Simulation summary

With LDA, we obtain for NiGaSn (F-43m) an average volume per atom of 16.5 A^3/atom. With r2SCAN, we obtain for Ag₅Sn (R32, No. 155) an average volume per atom of 18.2 A^3/atom. Calculations on RuPt₂Al₄ (R-3m, No. 166) with r2SCAN yield an average volume per atom of 15.1 A^3/atom. With r2SCAN, we obtain for AgBeAs (P6₃/mmc, No. 194) an average volume per atom of 16.8 A^3/atom. With r2SCAN, we obtain for HfMnAu₄ (C2/m, No. 12) an average volume per atom of 17.7 A^3/atom. Calculations on Zr₃InN (Pm-3m, No. 221) with r²SCAN+rVV10 yield an average volume per atom of 18.2 A^3/atom. With BEEF-vdW, we obtain for LaZr₂CoIr (Cmcm, No. 63) an average volume per atom of 21.9 A^3/atom. With r2SCAN, we obtain for half-Heusler TaPtGa an average volume per atom of 18.2 A^3/atom. With r2SCAN, we obtain for CsRbSiH₆ (F-43m, No. 216) an average volume per atom of 16.1 A^3/atom. With HSE06, we obtain for In2Al2PSb3 (R3m) an average volume per atom of 29.7 A^3/atom. With PBEsol, we obtain for Y₃BiO (Pm-3m, No. 221) an average volume per atom of 21.4 A^3/atom. Calculations on In₂Al₅As₆Sb (R3m, No. 160) (-0.75% (0001) biaxial strain) with PBEsol yield an average volume per atom of 24.8 A^3/atom. With r2SCAN, we obtain for YAgSeS (P3m1, No. 156) an average volume per atom of 24.8 A^3/atom. Calculations on MgNi₂As₂ (Fmmm, No. 69) with r2SCAN yield an average volume per atom of 15.4 A^3/atom. Calculations on ordered Mg₀.₂₅Hg₀.₅Zn₀.₂₅Te (R3m, No. 160) with LDA yield an average volume per atom of 31.7 A^3/atom. Calculations on Mg₃Pd₆Ag₂Au (C2/m, No. 12) (-0.8% (001) biaxial strain) with r2SCAN yield an average volume per atom of 15.7 A^3/atom. With PBEsol, we obtain for BaSrSn (F-43m) an average volume per atom of 44.6 A^3/atom. With optPBE-vdW, we obtain for VZn (P2₁/m, No. 11) an average volume per atom of 13.9 A^3/atom. Calculations on AgGaP₂Se₂S₄ (P1, No. 1) with HSE06+D3(BJ) yield an average volume per atom of 20.6 A^3/atom. With HSE06, we obtain for PdIn (Pm-3m) (-1.6% uniaxial strain along [110]) an average volume per atom of 17.4 A^3/atom. With OFR2, we obtain for HfTa2N (P4/nmm) an average volume per atom of 14.9 A^3/atom. Calculations on ZrCoNiZn (F-43m, No. 216) with MS-B86bl yield an average volume per atom of 13.7 A^3/atom. Calculations on Mg₄Pt₃AuGa₂ (C2, No. 5) with HISS yield an average volume per atom of 17.7 A^3/atom. Calculations on SnGeSi4 (Imm2) (at 0.5 GPa) with GFN1-xTB (tight binding) yield an average volume per atom of 23.7 A^3/atom. Calculations on TiWSSe₃ (P3m1, No. 156) with GFN1-xTB (tight binding) (remark: doubtful: it relaxed to a cell whose proportions differ from the given one's by over 8%) yield an average volume per atom of 18.3 A^3/atom. With r²SCAN+D3(BJ), we obtain for elemental antimony (C2/m, No. 12) an average volume per atom of 30.6 A^3/atom. When Sb (R-3m) is measured, the volume is 29.99 Å³/atom (78 K, diffraction). With r2SCAN, we obtain for LaNiBi (F-43m, No. 216) an average volume per atom of 25.1 A^3/atom. With LDA, we obtain for ordered LaYP₀.₅Sb₀.₅Bi (P2/m, No. 10) (-1.2% (100) biaxial strain) an average volume per atom of 29.1 A^3/atom. With r²SCAN-L, we obtain for IrAg₃ (Pm-3m, No. 221) an average volume per atom of 16.7 A^3/atom. Calculations on L12 Mn₃Ge (Pm-3m, No. 221) (uniaxial strain ε = +1.2% along [001]) with CHGNet 0.3.0 (machine-learned potential) yield an average volume per atom of 12.2 A^3/atom. With MACE-MPA-0 (machine-learned potential), we obtain for SnB₂TiO₆ (R-3, No. 148) an average volume per atom of 11.4 A^3/atom. With r²SCAN+D3(BJ), we obtain for α-oxygen (C2/m, No. 12) (at 6 GPa) an average volume per atom of 12.1 A^3/atom.